Formula & Space group & Case & Functional & Remark & Result & observed \\
\hline
beta-Si3N4 & P63/m & neutral Si interstitial, 28-atom cell, Si-rich & PET-OMat-S (machine-learned potential) & - & formation energy E_f 6.24 eV & - \\
AlTi & Pmmm, #47 & - & MACE-MPA-0 (machine-learned potential) & - & average volume per atom 16.6 Å3/atom & - \\
HgK2O2(100) slab & I4/mmm, #139 & 7.8 Å slab & BLYP & - & CBM depth below vacuum 0.79 eV & - \\
GeSb2SeTe3 & R3m, #160 & - & rev-vdW-DF2 & - & a 4.227 Å; cell length c 40.38 Å; ρ 6.201 g cm⁻³; average nearest-neighbor distance ⟨d_NN⟩ 2.936 Å; mean spacing of neighbouring layers 13.46 Å & - \\
Na2NbO6Ta(11-20) slab & R-3, #148 & 11.0 Å slab & PW91 & - & CBM depth below vacuum 3.77 eV & - \\
GaAl3N3P & P3m1 & neutral P-on-Al antisite (next to 1 N), 32-atom cell & PBE+D3(BJ) & - & near-Fermi-level density of states (DOS, window half-width ≈ 0.4 eV) 0.035 states/eV per atom & - \\
NbW & Cmmm, #65 & - & PET-OMAD-S (machine-learned potential) & - & average volume per atom 16.5 Å3/atom & - \\
Cu3Sb & - & thin film exposing the (100) face, thickness of about 9 Å, with substitution of the outermost Cu by Ag & LDA & - & near-Fermi-level density of states (DOS, window half-width ≈ 0.2 eV) 0.272 states/eV per atom & - \\
B4 MgO & - & neutral O-site vacancy, periodic cell with 48 atoms & r²SCAN & - & average outward displacement of the defect's nearest neighbors 0.005 Å; maximum displacement of a host atom from its unrelaxed position 0.033 Å & - \\
CrSb2Ti(10-10) slab & P-3m1, #164 & 3.5 Å slab & PET-OMat-S (machine-learned potential) & - & E_surf 0.94 J/m^2 & - \\
Mg2SnSiN4 & I-4 & (100) surface, 11.8 Å film & LDA & - & work function Φ 5.70 eV & - \\
MoPt2Si3 & Pmc21, #26 & - & r²SCAN & - & a 3.493 Å; b-axis lattice constant 9.205 Å; cell length c 5.500 Å & a = 3.484, b = 9.151, c = 5.482 Å (293 K, diffraction, on the paper's own axes) \\
Ag & - & thin film exposing the (0001) face, thickness of about 14 Å, with substitution of the outermost Ag by Fe & PBE & doubtful & magnetic moment per atom 1.03 μB per atom & - \\
alpha-GeSe & - & atomically thin sheet, number of layers: 4 & RPBE & - & ionisation energy 4.47 eV & GeSe (orthorhombic (GeS-type, Pnma)): ionisation energy 5.47 eV (photoemission) \\
MgO3Sn2(010) slab & P21/m, #11 & 6.0 Å slab & PBE0@PBE & - & calculated direct gap E_g,dir 3.355 eV & - \\
SnGeSe2 & Pmn21 & - & r²SCAN+rVV10 & - & heat of formation -0.34 eV per atom & - \\